Computed values

SCAN run on ScGe₂SbS₅, 2D slab finished: theoretical bandgap = 0.99 eV
HSE06@PBE run on orthorhombic SiGe (Pmma) finished: theoretical bandgap = 0.88 eV [measured: Si0.5Ge0.5 (alloy, amorphous): optical gap 1.45 eV (film, hydrogenated a-Si,Ge:H, about 50 at.% Ge, glow discharge, Tauc plot)]
optB86b-vdW run on tetragonal TiZrO₄ (P-4m2) finished: theoretical bandgap = 2.36 eV [measured: TiZrO4 (alloy, Pbcn): band gap 3.65 eV (diffuse reflectance at room temperature)]
DFT-HSE06 run on cinnabar-type HgO (P3₁21) finished: theoretical bandgap = 2.27 eV [measured: HgO (Pnma): band gap 2.19 eV (photoconductivity)]